Calculated properties

DFT (PBEsol) predicts that a sheet of B2PN (-1.6% uniaxial strain along a shortest lattice vector) has a hole mass (harmonic mean over directions) of 0.295 m_e, an energy relative to the unstrained cell of 4.914 meV/atom and a uniaxial stress, positive in tension of -2.777 N/m.
DFT-LDA gives HgCd$_{2}$Se$_{3}$ [P3m1, #156] (remark: doubtful) an elastic constant C44 of 12.62 GPa, a Poisson's ratio (Hill average) of 0.382, a longitudinal speed of sound in a polycrystal of 3.384 km/s, a transverse speed of sound in a polycrystal of 1.479 km/s and an elastic Debye temperature of 164.2 K.
DFT (PBEsol) predicts that Ag$_{5}$PS$_{4}$Cl$_{2}$ [Amm2, #38] (+1.12% shear strain between [001] and [100]) has a mean distance to the nearest neighbour of 2.320 Å, a shortest distance from P to its first shell of neighbours of 2.075 Å and a longest distance from P to its first shell of neighbours of 2.080 Å.
HSE06 hybrid DFT predicts that VScBr$_{6}$ [P-31m, #162] has a net magnetic moment of 0.25 μB/atom.
WC gives ordered LiCd$_{0.5}$Zn$_{0.5}$F$_{3}$ [R3, #146] (+1.6% uniaxial strain along [11-20]) a volume of 11.1 Å³/atom.
SevenNet-0 (machine-learned potential) gives ordered ZnS$_{0.5}$Se$_{0.5}$ [R3m, #160] (-0.8% uniaxial strain along [0001]) an energy relative to the unstrained cell of 0.403 meV/atom and a uniaxial stress, positive in tension of -0.736 GPa.
DFT (PBE) predicts that PdNiMn$_{2}$ [Pmmm, #47] (on the lattice of Mn2PtPd) has a mean distance to the nearest neighbour of 2.673 Å and a mean distance from the Ni site to its 12 nearest neighbours of 2.719 Å.
rev-vdW-DF2 gives ordered GeS$_{0.5}$Se$_{0.5}$ [Pmn2$_{1}$, #31] (+2.4% biaxial strain in the (010) plane) a lattice constant a of 3.878 Å, a lattice constant b of 10.69 Å, a lattice constant c of 4.459 Å, a density of 4.603 g/cm³, a mean distance to the nearest neighbour of 2.514 Å and a shortest distance from Se to its first shell of neighbours of 2.589 Å.
DFT (PBEsol) gives 9R-MnBaO$_{3}$ [R-3m, #166] (remark: not the ground state) a formation energy of -2.39 eV/atom.
PET-MAD-S 1.6 (machine-learned potential) predicts that InSc$_{4}$Y$_{2}$N$_{7}$ [R3m, #160] (+3% biaxial strain in the (11-20) plane) has a volume of 13.0 Å³/atom.
HSEsol gives orthorhombic LaScO3 [Pnma] (+2% biaxial strain in the (001) plane, other dimensions held) a calculated smallest direct gap of 5.818 eV. In the lab, unstrained LaScO3 (Pnma) shows a band gap of 6.0 eV (onset of optical conductivity).
DFT (PBEsol) predicts that Ti2WAl5 [Pmm2] (+1% biaxial strain in the (001) plane) has a lattice constant a of 3.872 Å, a lattice constant b of 4.090 Å, a lattice constant c of 7.847 Å, a density of 5.539 g/cm³, a mean distance to the nearest neighbour of 2.702 Å and a shortest distance from Al to its first shell of neighbours of 2.669 Å.
PET-OMAD-S (machine-learned potential) gives WTiN [P3m1, #156] (+1.5% uniaxial strain along [0001]) a volume of 12.0 Å³/atom.
PBE+U gives NiMnK$_{2}$F$_{8}$ [P2$_{1}$/c, #14] a volume of 14.9 Å³/atom.
rVV10 predicts that Sc$_{2}$SnTe$_{4}$ [R-3m, #166] has a bulk modulus of 33 GPa.
PBE0@PBE gives ordered In$_{0.5}$Ga$_{0.25}$Al$_{0.25}$N [Pm, #6] a calculated smallest direct gap of 2.386 eV.